Calculated properties

Within SOGGA11, neutral Va_Pu in PuNTe (space group P4/nmm) (24-atom cell, from the pure elements) (remark: doubtful: it includes the strain energy of another functional's geometry) is found to have a ΔE_f of 7.10 eV. Within HSE06+D3, an ultrathin sheet of PdP₂S₆ (space group C2) (3 layers) is found to have a theoretical smallest direct gap of 1.670 eV and a reciprocal of the direction-averaged inverse hole effective mass of 0.578 mₑ. BiAs₃Se₆ (space group P2₁/m) was studied in HISS, where its theoretical smallest direct gap equals 1.448 eV and its reciprocal of the direction-averaged inverse hole effective mass equals 0.531 mₑ. Neutral S_Se (site 3 of 3) in ordered InSe₀.₇₅S₀.₂₅ (space group Pmm2) (32-atom cell, from the pure elements) was studied in r2SCAN+D4, where its ΔE_f equals -0.18 eV. Within DFT (PBEsol), ordered In₀.₅Ga₀.₅As₀.₅Sb₀.₅ (space group Pmm2) is found to have an electronic density of states near the Fermi level (within about 0.4 eV) of 0.069 states/eV per atom and an energy relative to the composition-weighted average of Ga₂AsSb and In₂AsSb in their P4̄m2 forms of 16.72 meV per atom. Within DFT (PBEsol), Zr_Y in YSc₄Hf (space group Amm2) (1 in 6) is found to have an electronic density of states near the Fermi level (within about 0.4 eV) of 1.476 states/eV per atom. The (001) surface of BaPt4In6 (space group I-42m) (10.0 Å film) was studied in DFT (PBEsol), where its electron work function equals 4.16 eV. NbRh (space group P2₁/m) was studied in GAM (remark: doubtful: it includes the strain energy of another functional's geometry), where its E_f equals -0.31 eV per atom. Within PET-OMAD-S (machine-learned potential), ordered Mg₀.₅Zn₀.₅Pb₃S₄ (space group P1̄) (remark: doubtful: the cell and its end members may not have kept one structure) is found to have an energy relative to the composition-weighted average of MgPb₃S₄ and ZnPb₃S₄ in their C2/m forms of 1.104 meV per atom. IrPtPd₄Ge₈ (space group P1̄) was studied in r2SCAN meta-GGA, where its electronic density of states near the Fermi level (within about 0.4 eV) equals 0.302 states/eV per atom and its energy relative to the composition-weighted average of PtPd₂Ge₄ and IrPd₂Ge₄ in their C2/m forms equals -2.305 meV per atom. Neutral Va_S in WSSe (space group Pnnm) (24-atom cell, from the pure elements) was studied in r2SCAN+D3(BJ), where its ΔE_f equals 3.69 eV. Within LAK, Mg3CdHgSeTe4 (space group Cm) is found to have a theoretical bandgap of 1.66 eV. A (101) slab of Rh₂In₂Sn (space group P4/mbm) (11.4 Å film) was studied in optPBE-vdW, where its electronic density of states near the Fermi level (within about 0.2 eV) equals 0.525 states/eV per atom. Zr₃CoSi₂ (space group Pnma) was studied in r2SCAN+rVV10, where its electronic density of states near the Fermi level (within about 0.4 eV) equals 0.647 states/eV per atom. Within HSE12, a (101̄0) slab of CsVI₃ (space group P6₃/mmc) (13.8 Å film) (remark: not the ground state) is found to have an EA of 1.38 eV. Neutral Va_Sn in InSnBi (space group P3m1) (27-atom cell) was studied in OFR2, where its electronic density of states near the Fermi level (within about 0.4 eV) equals 0.531 states/eV per atom. Neutral Va_Ga (site 1 of 3) in Ca₂Cu₃ZnGa₄ (space group P4̄m2) (30-atom cell) was studied in r2SCAN meta-GGA, where its electronic density of states near the Fermi level (within about 0.4 eV) equals 0.410 states/eV per atom. Within r2SCAN meta-GGA, Ga_Zn (site 4 of 4) in HgZn₂Te₃ (space group Pm) (1 in 8) is found to have an a-axis lattice constant of 7.746 Å, a b of 4.445 Å, a unit cell dimension c of 10.88 Å, an average distance from the impurity site to the 4 nearest atoms of 2.751 Å and a relative change in volume per atom of 1.591 %. Within r2SCAN meta-GGA, Zr_Ti in TiMn₂Pt (space group P4/mmm) (1 in 8) is found to have a substitutional energy of 0.17 eV. Within PBEsol+DMFT, Ti_V in Ca₂VO₃ (space group C2/m) (1 in 8) is found to have a largest local d moment surviving at long times in the paramagnet of 2.916 μ_B and a largest instantaneous d-shell magnetic moment of 2.991 μ_B. Within r2SCAN+rVV10, Fe substituting for Ir in TaIrNiZn (space group I-4m2) (1 in 8) (remark: doubtful: it includes the strain energy of another functional's geometry) is found to have a substitutional energy of 1.68 eV. Within DFT-LDA, the (010) surface of Ni3Si4 (space group C2/m) (7.2 Å film) is found to have an electronic density of states near the Fermi level (within about 0.2 eV) of 0.515 states/eV per atom. Within rev-vdW-DF2, a sheet of PdGeS3 (space group Cmc21) (3 layers) is found to have a valence band maximum below the vacuum level of 5.61 eV. Within DFT (PBEsol), α-Mg₂C₃ is found to have an E_f of 0.18 eV per atom. As measured, Mg2C3 (Pnnm) has a formation enthalpy of 79.5 kJ/mol (quoted from the NIST-JANAF tables).